First-principles data

| formula | space group | theory | cell volume per atom [A^3/atom] | experiment |
|---|---|---|---|---|
| HfO₅S | C2/c, #15 | r²SCAN | 14 | - |
| CN₄Si₂ | Aea2, #41 | r²SCAN | 13 | - |
| Sc2Au3 | I4/mmm | r²SCAN | 19 | - |
| Cs₂CuHS₂ | C2/m, #12 | r2SCAN+rVV10 | 31 | - |
| CoGa₅Ti | Cmmm, #65 | r²SCAN | 15 | - |
| Ga₃Mg | Pm3̄m, #221 | r²SCAN | 18 | - |
| TlScS2 | P-3m1 | r2SCAN+rVV10 | 23 | - |
| La₂Rh₃Sc | Immm, #71 | r²SCAN | 21 | - |
| Cu₂NbP₂ | P3̄m1, #164 | r²SCAN | 15 | - |
| CuMg | Pm3̄m, #221 | r²SCAN | 15 | - |
| Th3RuIr2Sn3 | P-62m | r²SCAN | 23 | - |
| GeNiSb | R3̄m, #166 | r²SCAN | 20 | - |
| BiO₃Sc | R3̄, #148 | r²SCAN | 16 | BiO3Sc (C2): volume = 13.73 Å³/atom (diffraction) |
| Ba₄Cd₂H₂Pd₁₁ | R3̄m, #166 | r²SCAN | 20 | - |
| CCs₂F₆ | P4̄, #81 | r²SCAN | 22 | - |
| Ga₅Ni₄Sn | P3m1, #156 | r²SCAN | 14 | - |